When GaN in P63/mmc is calculated with PBE+D3(BJ), the average high-frequency dielectric constant is 9.322. Experiment gives GaN (wurtzite, P63mc) an electronic permittivity of 5.4.
When CoNiSi4 in R-3m is calculated with DFT-PBE, the near-Fermi-level density of states (DOS, window half-width ≈ 0.4 eV) is 0.200 states/eV per atom.
When La2SO6 in C2/c (+1.6% (010) biaxial strain, out-of-plane dimension fixed) is calculated with CHGNet 0.3.0 (machine-learned potential), the strain energy per atom is 4.466 meV per atom and the average in-plane normal stress (+ tensile, − compressive) is 3.054 GPa.
We ran DFT-PBE on ZrTiN2 in P4/mmm and found that its average volume per atom is 11.0 Å^3/atom.
When rock salt SnSe is calculated with DFT (LDA), the VRH shear modulus G is 30.90 GPa, the isotropic Young's modulus in the Voigt–Reuss–Hill (VRH) scheme is 79.00 GPa, the C11 is 154.3 GPa, the C12 is 11.97 GPa, the C44 is 16.29 GPa and the Poisson's ratio (Voigt–Reuss–Hill average) is 0.278. In experiments on SnSe (α, Pnma), the shear modulus is 16 GPa, the Young's modulus is 39 GPa and the Poisson's ratio is 0.22.
When K2PdCl4 in I4/mmm is calculated with DFT-r2SCAN, the calculated band gap E_g is 0.00 eV. Experimentally, K2PdCl4 (P4/mmm) has an optical gap of 1.83 eV (single crystal, 8 K, optical absorption).
We ran DFT (LDA) on CoPt6Si in P4/mmm and found that its total magnetic moment per atom is 0.00 Bohr magnetons per atom.
We ran PET-OMAD-S+D3(BJ) (machine-learned potential) on CuPt-ordered In2PAs (remark: without LO-TO splitting) and found that its highest phonon wavenumber at q = 0 (without LO–TO splitting) is 316 cm-1.
We ran DFT-PBEsol on InSb-I (-2% biaxial strain parallel to (111)) and found that its strain energy per atom is 8.612 meV per atom and its average in-plane normal stress (+ tensile, − compressive) is -1.915 GPa.
When CdZnW2O8 in P2 (-0.8% biaxial strain parallel to (100)) is calculated with DFT-PBEsol (remark: doubtful), the CBM effective mass is 1.69 m0.
When α-CdSO4 (+1% biaxial strain parallel to (100)) is calculated with DFT-PBE, the average volume per atom is 13.2 Å^3/atom. Experimentally, unstrained CdSO4 (Pmn21) has a volume of 12.12 Å³/atom (diffraction).
We ran SCAN on In2AlAs2Bi in P3m1 (at 3 GPa) and found that its calculated band gap E_g is 0.00 eV.
We ran DFT-r2SCAN on a freestanding sheet of Ta3VSe8 (remark: doubtful) and found that its vacuum work function is 4.85 eV.
We ran vdW-DF-cx on AlF3 in Pm-3m (-2% biaxial strain in the (001) plane) and found that its CBM effective mass is 0.57 m0.
We ran revTPSS on SnZnO2 in P3m1 and found that its calculated lowest direct band-gap energy E_dir is 0.689 eV.
When RbN3 in P4/mmm is calculated with DFT-r2SCAN, the CBM effective mass is 0.63 m0.
We ran DFT-PBEsol on a sheet of SiPH6F and found that its calculated lowest direct band-gap energy E_dir is 5.185 eV.
We ran DFT-r2SCAN on CdSnSeTe in R3m and found that its calculated band gap E_g is 0.00 eV.
When SnCdO2 in P4mm (under 3 GPa) is calculated with DFT-PBEsol, the calculated band gap E_g is 0.00 eV.
When SnSiGe2 in P3m1 ([11-20] axis strained uniaxially by +2.4%) is calculated with DFT-PBE, the strain averaged over the two transverse directions is -0.499 %.
We ran DFT-PBEsol on CoSn2 in I4/mcm and found that its lattice constant a is 6.278 Å, its lattice parameter c is 5.399 Å, its calculated density is 9.249 g/cc, its mean nearest-neighbour (NN) spacing is 2.701 Å, its shortest Co nearest-neighbour distance is 2.700 Å and its maximum distance from Co to its first-shell neighbors is 2.702 Å. Measurements on it find a = 6.364, c = 5.452 Å (single crystal, 300 K, synchrotron single-crystal X-ray diffraction).
When zinc-blende GaAs in F-43m is calculated with DFT-r2SCAN, the Poisson's ratio (Voigt–Reuss–Hill average) is 0.231, the Vickers hardness predicted by an empirical model is 7.194 GPa, the speed of sound (longitudinal, polycrystalline) is 5.077 km s⁻¹, the polycrystalline transverse sound velocity is 3.005 km s⁻¹ and the Debye temperature derived from elastic moduli is 349.7 K. In experiments on it, the Poisson's ratio is 0.24, the Knoop hardness is 7.5 GPa, the longitudinal speed of sound is 5.09 km/s (298 K), the transverse speed of sound is 3.35 km/s (300 K) and the Debye temperature is 345 K (calorimetric, low-temperature T^3 limit of the heat capacity).
When B3N2P in P-6m2 is calculated with LAK (remark: doubtful: it includes the strain energy of another functional's geometry), the formation energy is -0.14 eV per atom.
We ran DFT-PBEsol on CoCu3 in Cmmm and found that its bulk modulus is 180 GPa.
We ran DFT-r2SCAN on rock salt ScSb in Fm-3m and found that its Poisson's ratio (Voigt–Reuss–Hill average) is 0.257, its speed of sound (longitudinal, polycrystalline) is 4.798 km s⁻¹, its polycrystalline transverse sound velocity is 2.744 km s⁻¹ and its Debye temperature derived from elastic moduli is 308.6 K.
We ran DFT-r2SCAN on AlGaAsP in Pmm2 (+1.2% biaxial strain parallel to (010)) and found that its lattice constant a is 3.983 Å, its b-axis length is 3.912 Å, its lattice parameter c is 11.27 Å, its calculated density is 3.832 g/cc, its mean nearest-neighbour (NN) spacing is 2.413 Å and its shortest As nearest-neighbour distance is 2.447 Å.
We ran DFT (LDA) on Hf3NbC4 in Pm-3m and found that its calculated band gap E_g is 0.00 eV.
When WMoO6 in Fm-3m ([111] axis strained uniaxially by -0.5%) is calculated with PET-OMat-S (machine-learned potential), the strain energy per atom is 0.190 meV per atom and the uniaxial stress (tension positive) is -0.884 GPa.
We ran PBE0@PBE on a freestanding sheet of GaSe (isotropic in-plane strain of -0.8%) and found that its calculated band gap E_g is 3.86 eV.
We ran HSE06@PBE on LuTaO4 in P2/c ([100] axis strained uniaxially by +1.5%) and found that its calculated band gap E_g is 6.28 eV.
We ran DFT-r2SCAN on RhCoPtAl3 in P4mm and found that its total magnetic moment per atom is 0.16 Bohr magnetons per atom.
When NiCrPO5 in C2/c is calculated with PBE+U, the average volume per atom is 11.1 Å^3/atom.